PBE0 predicts that cubic BaO3Zr ((001) biaxial strain, ε = +0.75%) has a calculated direct gap Eg,dir of 5.658 eV. Measurements on unstrained BaO3Zr (cubic perovskite, Pm-3m) find a smallest direct gap of 4.89 eV (UV-visible transmittance).
r2SCAN+rVV10 predicts that tetragonal FeMn (space group P4/mmm, #123) (remark: doubtful) has a formation energy from the elements of 0.58 eV/atom.